Calculations on rhombohedral Zr3N4 (trizirconium tetranitride) [R-3m] with DFT-PBEsol yield a K0 of 199 GPa. When Zr3N4 (I-43d) is measured, the bulk modulus is 213 GPa (equation of state).
With DFT-r2SCAN, we obtain for Ca13Pb2Ti15Tc2O48 [P1] a K0 of 163 GPa.
Calculations on AgCu3Mo2Te8 [C2] with DFT-r2SCAN yield a K0 of 19 GPa.
With r2SCAN+rVV10, we obtain for trigonal Sc3In3Se4S2 [P-3m1] a K0 of 50 GPa.